Simulation summary

We ran MACE-MPA-0 (machine-learned potential) on FeMoPAs (P3m1, #156) (remark: without LO-TO splitting) and found that its top optical phonon is 312 cm⁻¹. As measured, unstrained SiZrO4 (zircon, tetragonal, I41/amd) has a highest zone-centre phonon of 1008 cm⁻¹ (Raman spectroscopy). We ran PBE on SiZrO4 (I-4m2, #119) (-3.6% biaxial strain in the (001) plane) (remark: without LO-TO splitting) and found that its top optical phonon is 824 cm⁻¹. We ran PBE+D3(BJ) on HfPtSe4 (P-3m1) (remark: without LO-TO splitting) and found that its top optical phonon is 228 cm⁻¹. When InTe (indium monotelluride) (R3m, #160) is calculated with PBE+D4 (remark: without LO-TO splitting), the top optical phonon is 205 cm⁻¹. When BaMnO3 (P63/mmc) is measured, the highest zone-centre phonon is 653 cm⁻¹ (295 K, far-infrared ellipsometry). We ran PET-OMat-S (machine-learned potential) on 2H-barium manganite (P63/mmc, #194) (remark: without LO-TO splitting) and found that its top optical phonon is 639 cm⁻¹. When CsCl-type AlNi (+4.5% biaxial strain in the (111) plane) is calculated with EAM (force field) (remark: without LO-TO splitting), the top optical phonon is 341 cm⁻¹. We ran MACE-MPA-0 (machine-learned potential) on CsNiP3O9 (R3, #146) (remark: without LO-TO splitting) and found that its top optical phonon is 1190 cm⁻¹. We ran PBE on CdZnSeTe (R3m, #160) (remark: without LO-TO splitting) and found that its top optical phonon is 172 cm⁻¹. When GeC (P63/mmc) (at 1.5 GPa) is calculated with GFN1-xTB (tight binding) (remark: without LO-TO splitting), the top optical phonon is 823 cm⁻¹. When Ba2ZrTiO6 (P4mm, #99) is calculated with PET-MAD-S 1.6 (machine-learned potential) (remark: without LO-TO splitting), the top optical phonon is 741 cm⁻¹. In the lab, KNbO3 (Pm-3m) shows a highest zone-centre phonon of 826 cm⁻¹ (cubic, 710 K, LO3 mode, IR reflectance). We ran PBEsol on KNbO3 (Pm-3m) (remark: without LO-TO splitting) and found that its top optical phonon is 487 cm⁻¹. When CdZnSe2 (R3m, #160) is calculated with PBE (remark: without LO-TO splitting), the top optical phonon is 198 cm⁻¹. When unstrained Si (Fd-3m) is measured, the highest zone-centre phonon is 520 cm⁻¹ (Raman scattering). We ran r2SCAN on R8 Si (R-3) (+1% uniaxial strain along [0001]) (remark: without LO-TO splitting) and found that its top optical phonon is 476 cm⁻¹. When RhCuAl4 (Cmmm) is calculated with PET-OMat-S (machine-learned potential) (remark: without LO-TO splitting), the top optical phonon is 371 cm⁻¹. We ran PET-OMat-S (machine-learned potential) on WC-type niobium nitride (+1.2% shear strain between [1-100] and [11-20]) (remark: without LO-TO splitting) and found that its top optical phonon is 531 cm⁻¹. When a two-dimensional (2D) nanosheet of ZrAsBr (+4% biaxial strain in its plane) is calculated with PBEsol (remark: without LO-TO splitting), the top optical phonon is 245 cm⁻¹. When Ce3HfO8 (C2/m) is calculated with MACE-MPA-0+D3(BJ) (machine-learned potential) (remark: without LO-TO splitting), the top optical phonon is 569 cm⁻¹. Experimentally, MoSe2 (bilayer, P63/mmc) has a highest zone-centre phonon of 354 cm⁻¹ (few layers, 2 layers, 4 K, near-resonant Raman). When 3R-molybdenum diselenide (+0.75% biaxial strain in the (0001) plane) is calculated with GFN1-xTB (tight binding) (remark: doubtful: it relaxed to a cell whose proportions differ from the given one's by over 8%; without LO-TO splitting), the top optical phonon is 287 cm⁻¹. We ran r2SCAN on B2 LiMg (Pm-3m) (at 6 GPa) (remark: without LO-TO splitting) and found that its top optical phonon is 398 cm⁻¹. When SrCaTi2O6 (I-42m, #121) (+3% shear strain between [100] and [001]) is calculated with MACE-MPA-0 (machine-learned potential) (remark: without LO-TO splitting), the top optical phonon is 809 cm⁻¹. When TiMoRu2 (P4/mmm, #123) is calculated with MACE-MPA-0 (machine-learned potential) (remark: without LO-TO splitting), the top optical phonon is 267 cm⁻¹. As measured, ZnS (F-43m) has a highest zone-centre phonon of 277.5 cm⁻¹ (16 K, Raman scattering). We ran Stillinger-Weber (force field) on hexagonal zinc sulfide (remark: without LO-TO splitting) and found that its top optical phonon is 473 cm⁻¹. We ran PET-OMat-S (machine-learned potential) on TmFe2In (Fm-3m, #225) (remark: without LO-TO splitting) and found that its top optical phonon is 187 cm⁻¹. Measurements on SrF2 (Fm-3m) find a highest zone-centre phonon of 383 cm⁻¹ (fluorite, 300 K). When cubic SrF2 (Fm-3m) is calculated with rev-vdW-DF2 (remark: doubtful; without LO-TO splitting), the top optical phonon is 309 cm⁻¹. When NbTi3Si4 (Pmmm, #47) is calculated with PET-OMat-S (machine-learned potential) (remark: without LO-TO splitting), the top optical phonon is 380 cm⁻¹. When Mo2Co3Ni3 (P4mm, #99) is calculated with SevenNet-0 (machine-learned potential) (remark: without LO-TO splitting), the top optical phonon is 252 cm⁻¹. When RuIr2Co3 (P3m1, #156) is calculated with MACE-MPA-0 (machine-learned potential) (remark: without LO-TO splitting), the top optical phonon is 251 cm⁻¹. We ran PBE on SrMgCuBi2 (P3m1) (remark: without LO-TO splitting) and found that its top optical phonon is 247 cm⁻¹. Measurements on unstrained CaF2 (fluorite, Fm-3m) find a highest zone-centre phonon of 320 cm⁻¹ (Raman spectroscopy). When CaF2 (Fm-3m) (on the lattice of CdF2) is calculated with PBE (remark: without LO-TO splitting), the top optical phonon is 312 cm⁻¹. Measurements on unstrained InP (zinc blende, F-43m) find a highest zone-centre phonon of 305 cm⁻¹ (single crystal, 300 K, Raman scattering). We ran rSCAN on wurtzite indium phosphide (P63mc, #186) (+2% biaxial strain in the (0001) plane) (remark: without LO-TO splitting) and found that its top optical phonon is 325 cm⁻¹. We ran r2SCAN on Sr2ZrTiO6 (I4/m, #87) (+0.5% uniaxial strain along [001]) (remark: without LO-TO splitting) and found that its top optical phonon is 815 cm⁻¹. When Ru2RhNiAl4 (R-3m, #166) is calculated with PET-OMat-S (machine-learned potential) (remark: without LO-TO splitting), the top optical phonon is 345 cm⁻¹.